Simulation summary

When 1T-vanadium(IV) selenide is calculated with rev-vdW-DF2, the isotropic shear modulus is 28.5 GPa, the isotropic Young's modulus is 69.5 GPa, the isotropic Poisson's ratio is 0.219, the elastic constant C11 is 129 GPa, the elastic constant C12 is 21.5 GPa and the elastic constant C13 is 19.5 GPa.

When alpha-lithium iridate is calculated with BLYP, the isotropic shear modulus is 45.7 GPa, the isotropic Young's modulus is 120 GPa, the isotropic Poisson's ratio is 0.314, the elastic constant C11 is 207 GPa, the elastic constant C12 is 79.7 GPa and the elastic constant C13 is 66.0 GPa.

When infinite-layer LaNiO$_2$ is calculated with r²SCAN0, the isotropic shear modulus is 88.5 GPa, the isotropic Young's modulus is 225 GPa, the isotropic Poisson's ratio is 0.270, the elastic constant C11 is 350 GPa, the elastic constant C12 is 141 GPa and the elastic constant C13 is 66.0 GPa.

Experiment gives SrTiO3 (Pm-3m) a shear modulus of 117 GPa (perovskite, isotropic aggregate), a Young's modulus of 285 GPa, a Poisson's ratio of 0.23, a C11 of 318.1 GPa (single crystal, 293 K, ultrasonic) and a C12 of 102 GPa (cubic perovskite, single crystal, 300 K, resonant ultrasound spectroscopy). We ran vdW-DF2 on cubic strontium titanium trioxide and found that its isotropic shear modulus is 103 GPa, its isotropic Young's modulus is 254 GPa, its isotropic Poisson's ratio is 0.235, its elastic constant C11 is 289 GPa, its elastic constant C12 is 95.5 GPa and its elastic constant C13 is 95.5 GPa.

We ran BEEF-vdW on hexagonal chromium(I) hydride (P6$_3$/mmc) and found that its isotropic shear modulus is 157 GPa, its isotropic Young's modulus is 388 GPa, its isotropic Poisson's ratio is 0.235, its elastic constant C11 is 427 GPa, its elastic constant C12 is 163 GPa and its elastic constant C13 is 139 GPa.

Experiment gives Y3Al5O12 (Ia-3d) a shear modulus of 115.7 GPa (ceramic), a Young's modulus of 290 GPa (garnet, ceramic, slight Al excess, contains alumina inclusions), a Poisson's ratio of 0.25 (single crystal, 295 K, from measured single-crystal elastic constants), a C11 of 333 GPa (cubic) and a C12 of 111 GPa (single crystal). When YAG (yttrium aluminium garnet) is calculated with PBE+D3, the isotropic shear modulus is 106 GPa, the isotropic Young's modulus is 264 GPa, the isotropic Poisson's ratio is 0.250, the elastic constant C11 is 315 GPa, the elastic constant C12 is 107 GPa and the elastic constant C13 is 107 GPa.

Experimentally, Ta4AlC3 (P63/mmc) has a shear modulus of 132 GPa, a Young's modulus of 324 GPa (β, 413 MAX phase) and a Poisson's ratio of 0.23 (β). We ran r²SCAN0 on Ta$_4$AlC$_3$ MAX phase and found that its isotropic shear modulus is 163 GPa, its isotropic Young's modulus is 406 GPa, its isotropic Poisson's ratio is 0.243, its elastic constant C11 is 480 GPa, its elastic constant C12 is 177 GPa and its elastic constant C13 is 168 GPa.

In experiments on SrF2 (Fm-3m), the shear modulus is 35 GPa (cubic, 293 K, polycrystal average from single-crystal data), the Young's modulus is 89.91 GPa (single crystal), the Poisson's ratio is 0.289 (fluorite, 300 K, Hill average of single-crystal constants, ultrasonic pulse), the C11 is 121.6 GPa (300 K, ultrasonic pulse-echo) and the C12 is 45 GPa. We ran DFT-PBE on cubic strontium difluoride (Fm$\bar{3}$m) and found that its isotropic shear modulus is 31.7 GPa, its isotropic Young's modulus is 81.8 GPa, its isotropic Poisson's ratio is 0.289, its elastic constant C11 is 116 GPa, its elastic constant C12 is 39.1 GPa and its elastic constant C13 is 39.1 GPa.

Experimentally, ScAl3 (Pm-3m) has a shear modulus of 68 GPa, a Young's modulus of 164.2 GPa (polycrystal, ultrasonic pulse echo) and a Poisson's ratio of 0.22 (L1_2, 298 K). When L12 ScAl3 (Pm-3m) is calculated with PBE0, the isotropic shear modulus is 80.7 GPa, the isotropic Young's modulus is 188 GPa, the isotropic Poisson's ratio is 0.168, the elastic constant C11 is 203 GPa, the elastic constant C12 is 40.1 GPa and the elastic constant C13 is 40.1 GPa.

Experiment gives CaMg(CO3)2 (R-3) a shear modulus of 45 GPa (dolomite, isotropic polycrystalline average), a Young's modulus of 116.6 GPa (dolomite), a Poisson's ratio of 0.293 (295 K, Voigt-Reuss-Hill average of measured elastic constants), a C11 of 205 GPa (ultrasonic), a C12 of 68.5 GPa (Brillouin scattering) and a C13 of 57.4 GPa (dolomite, 298 K). We ran vdW-DF2 on dolomite calcium magnesium dicarbonate (R$\bar{3}$) and found that its isotropic shear modulus is 45.7 GPa, its isotropic Young's modulus is 117 GPa, its isotropic Poisson's ratio is 0.285, its elastic constant C11 is 196 GPa, its elastic constant C12 is 64.4 GPa and its elastic constant C13 is 55.5 GPa.

As measured, YbAgGe (P-62m) has a C11 of 61.8 GPa (ZrNiAl type, single crystal, 4.2 K, ultrasonic phase comparison). When YbAgGe (P$\bar{6}$2m) is calculated with optB88-vdW, the isotropic shear modulus is 30.4 GPa, the isotropic Young's modulus is 79.7 GPa, the isotropic Poisson's ratio is 0.312, the elastic constant C11 is 102 GPa, the elastic constant C12 is 46.6 GPa and the elastic constant C13 is 61.5 GPa.

When aluminate sodalite Ca$_4$Al$_6$WO$_{16}$ (I$\bar{4}$3m) is calculated with revPBE+D3 (remark: D3 may have made this false), the isotropic shear modulus is 33.0 GPa, the isotropic Young's modulus is 87.0 GPa, the isotropic Poisson's ratio is 0.319, the elastic constant C11 is 104 GPa, the elastic constant C12 is 68.7 GPa and the elastic constant C13 is 68.7 GPa.

When MgIn$_2$S$_4$ (magnesium thioindate) (Imma) is calculated with vdW-DF3-opt2, the isotropic shear modulus is 25.7 GPa, the isotropic Young's modulus is 68.7 GPa and the isotropic Poisson's ratio is 0.335.

When cubic trihafnium tetranitride is calculated with r²SCAN+rVV10, the isotropic shear modulus is 130 GPa, the isotropic Young's modulus is 329 GPa, the isotropic Poisson's ratio is 0.265, the elastic constant C11 is 433 GPa, the elastic constant C12 is 134 GPa and the elastic constant C13 is 134 GPa.

We ran AM05 on smithsonite (ZnCO3) (R-3c) and found that its isotropic shear modulus is 52.4 GPa, its isotropic Young's modulus is 138 GPa, its isotropic Poisson's ratio is 0.314, its elastic constant C11 is 245 GPa, its elastic constant C12 is 112 GPa and its elastic constant C13 is 74.2 GPa.

When coulsonite (FeV$_2$O$_4$) is calculated with r²SCAN0, the isotropic shear modulus is 63.7 GPa, the isotropic Young's modulus is 172 GPa and the isotropic Poisson's ratio is 0.351.